DFT results

r2SCAN+D4 gives Hg₂GeI₆ (#164) a volume of 37 Å³/atom.
r2SCAN+U gives CuVO₃ (#12) a density of 4.53 g/cm³ and an energy above competing phases of 35 meV/atom.
r2SCAN meta-GGA predicts that Bi₂₅VO₄₀ (#5) has a density of 9.00 g/cm³, an energy above competing phases of 3 meV/atom and a cohesive energy of 4.02 eV/atom.
r2SCAN+rVV10 predicts that a (0001) slab of PbSbTeSeI (#150) has a surface energy of 0.1 J/m2.
r2SCAN meta-GGA gives Ca₃Ag₂Al₇ (#166) a volume of 20 Å³/atom. Experimentally, Ca3Ag2Al7 (R-3m) has a volume of 20.31 Å³/atom (diffraction).
r2SCAN meta-GGA predicts that a (101̄4) slab of Mg₂Ni₃Pt (#166) has a surface energy of 1.8 J/m2.
r2SCAN meta-GGA gives Ti₅NbC₆ (#12) an energy of formation of -0.9 eV/atom.
r2SCAN+rVV10 gives a (101̄0) slab of RaAg₂GeS₄ (#152) an ionization energy of 4.5 eV.
DD-r2SCANH with spin-orbit coupling predicts that Ti2Co2SnTe (I-42d) has a calculated band gap of 1.3 eV.
r2SCAN meta-GGA predicts that Hf₁₂C₈Sb₈Te (#160) has a net moment of 0.0 μB/atom.
r2SCAN+rVV10 predicts that Ba₅Mo₃S₁₁ (#39) has a volume of 26 Å³/atom.
r2SCAN meta-GGA gives Nd2Ni2In (P4/mbm) (remark: 4f moments left out) a net moment of 0.0 μB/atom.
r2SCAN meta-GGA gives SrPa₂O₆ (#162) a volume of 17 Å³/atom.
r2SCAN meta-GGA gives the (321) surface of Lu4Ge3 (I-43d) a surface energy of 1.4 J/m2.
DD-r2SCANH with spin-orbit coupling predicts that K₃TlTiO₂F₄ (#107) has an excess of the least direct gap over the band gap by DD-r2SCANH of 1.04 eV.
r2SCAN meta-GGA predicts that WTc₄CoIr₂ (#38) has a bulk modulus of 313 GPa.